compound; space group; case; method; remark; theoretical energy band gap [eV]; observed
AgRu2; R32; -; DFT-HSE06; -; 0.00; -
NiAs-type MgTe; -; -; DFT-r2SCAN; -; 1.40; MgTe (F-43m): band gap = 3.6 eV
paramontroseite VO2; Pnma; (001) in-plane biaxial strain of -2%; HISS; doubtful; 2.36; unstrained VO2 (phase not stated): band gap = 0.6 eV (insulating phase)
rock-salt LiCl; Fm-3m; -; GW (G0W0@PBE); -; 9.29; band gap = 9.3 eV (NaCl structure)
Sr2CuO2Br; R-3m; -; DFT-HSE06; -; 4.19; -
Ga2InB2As5; R3m; -; DFT-HSE06; -; 0.22; -
Zn2Pd2La4BC; I4/mmm; under uniaxial strain of -1.2% in the [100] direction; DFT-HSE06; -; 0.00; -
SnNi2Rh; P4/mmm; -; HSEsol; -; 0.00; -
HgBe3Te4; P-43m; (110) in-plane biaxial strain of -3%; B3PW91; -; 1.91; -
Fe2YSi2; I4/mmm; -; LDA+U; -; 0.00; -
GaPt2Zr2Sb; I-42d; under uniaxial strain of +1.6% in the [110] direction; DFT-PBEsol; -; 1.01; -
AlCuRu; P-3m1; -; DFT-HSE06; -; 0.00; -